Calculated properties

| formula | space group | case | method | remark | result | observed |
|---|---|---|---|---|---|---|
| CsRbCa2As2 | P4mm | on the lattice of CsRbCa2P2 | hybrid DFT (HSE06) | - | calculated smallest direct gap 2.498 eV | - |
| ordered AlAs0.5Sb0.5 | No. 156 | - | hybrid DFT (HSE06) | - | calculated smallest direct gap 0.969 eV | - |
| CsRbIn2Br6 | Cm | - | DSH | - | calculated smallest direct gap 5.242 eV | - |
| Na3AuTe2 (sodium gold telluride) | No. 167 | - | hybrid DFT (HSE06) | - | calculated smallest direct gap 3.104 eV; hole mass (harmonic mean over directions) 0.787 m_e | - |
| MgSn2S2Se | I4/mmm | - | DFT-PBEsol | - | calculated smallest direct gap 0.320 eV | - |
| BNbO4 | No. 216 | -1% (001) biaxial strain | TASK | - | calculated smallest direct gap 5.598 eV | - |
| R-Nb2O5 | C2/m | -1% uniaxial strain along [001] | hybrid DFT (HSE06) | - | calculated smallest direct gap 4.485 eV; energy relative to the unstrained cell 0.875 meV/atom; uniaxial stress, positive in tension -2.117 GPa | unstrained Nb2O5 (orthorhombic T-phase, Pbam): band gap 3.42 eV (powder, UV-vis spectroscopy) |
| Pb4SSeTe2 | No. 156 | - | DFT (r2SCAN) | - | calculated smallest direct gap 1.222 eV | - |
| vacancy-ordered double perovskite rubidium hexachlorotitanate(IV) | No. 225 | - | hybrid DFT (HSE06) | - | calculated smallest direct gap 3.519 eV | - |
| rubidium hexafluoridobromate(V) | No. 166 | - | hybrid DFT (HSE06) | - | calculated smallest direct gap 5.215 eV | - |
| w-BN | P63mc | +2.4% uniaxial strain along [1-100] | hybrid DFT (HSE06) | - | calculated smallest direct gap 9.358 eV | BN (hexagonal (h-BN), P63/mmc): smallest direct gap 6.4 eV (film, 300 K, photocurrent spectroscopy) |
| Ba4SSe3 | Pmmm | - | hybrid DFT (HSE06) | - | calculated smallest direct gap 2.872 eV | - |
| CaZnO2 (calcium zinc oxide) | No. 141 | - | HSE06@PBE | - | calculated smallest direct gap 4.525 eV | - |
| SrAl2Te4 (strontium aluminum telluride) | No. 97 | -1.5% (001) biaxial strain | ωB97X | - | calculated smallest direct gap 6.590 eV | - |
| BeHg3Se2Te2 | Cmm2 | - | DFT (LDA) | doubtful: the gap is so narrow that the bands may be crossed or inverted | calculated smallest direct gap 0.158 eV | - |
| Y2CS | No. 160 | -2.25% (11-20) biaxial strain | PBEsol0 | - | calculated smallest direct gap 1.605 eV | - |